wurtzite ZnS in P6_3mc, #186, (0001)-plane biaxial strain: -2%
functional: GGA-PBE
ε(0): 8.9
measured: unstrained ZnS (sphalerite, F-43m): static permittivity 7.9 (above 1 MHz)

RuHfSr2O6 in I4/m, #87, (100)-plane biaxial strain: +1%
functional: SevenNet-0 (machine-learned potential)
cell volume per atom: 13.4 Å³/atom

spinel Y2CdS4 in Fd-3m, -3% biaxial strain in the (001) plane
functional: PET-OMat-S (machine-learned potential)
ΔE vs. the undeformed cell: 10.71 meV atom⁻¹
average in-plane normal stress (+ tensile, − compressive): -2.273 GPa

MoReO6 in P4/nmm, #129, (001) in-plane biaxial strain of -4.5%, no out-of-plane cell relaxation
functional: r²SCAN
DOS within ~0.4 eV of EF: 0.168 states/eV per atom
average in-plane normal stress (+ tensile, − compressive): -29.20 GPa

ZnCdO2 in P3m1, #156, (0001)-plane biaxial strain: -1.2%
functional: GGA-PBEsol
lowest optical-branch frequency at the BZ center (negative for an imaginary mode): 58.79 cm-1

Co6MgGe6 in P6/mmm, #191, (10-10)-plane biaxial strain: +0.5%
functional: GGA-PBE
DOS within ~0.4 eV of EF: 0.613 states/eV per atom
ΔE vs. the undeformed cell: 0.785 meV atom⁻¹
average in-plane normal stress (+ tensile, − compressive): 1.732 GPa

AgCd2Sr in P4/mmm, #123
functional: PET-OMat-S (machine-learned potential)
bulk modulus K: 30 GPa

WHfSSe3 in P3m1, #156
functional: DFT-LDA
remark: doubtful: it includes the strain energy of another functional's geometry
ΔEf: -0.91 eV/atom

Sn3ZrS8, 2D sheet, both in-plane lattice constants changed by -2.4%
functional: GGA-PBE
orientationally averaged effective hole mass (harmonic average): 0.351 m_0
ΔE vs. the undeformed cell: 12.59 meV atom⁻¹
average in-plane stress (tensile positive): -2.223 N/m

FePS3 in C2/m, #12, (001)-plane biaxial strain: +1.5%
functional: rVV10
cell volume per atom: 20.1 Å³/atom
measured: unstrained FePS3 (C2/m): volume 19.73 Å³/atom (diffraction)

MoWO6 in P2_1, #4
functional: r2SCAN+rVV10
remark: doubtful: it includes the strain energy of another functional's geometry
ΔEf: -2.23 eV/atom

Al2GaInN4 in I-4, #82, under 10 GPa pressure
functional: HSE06@PBE
calculated band-gap energy: 3.65 eV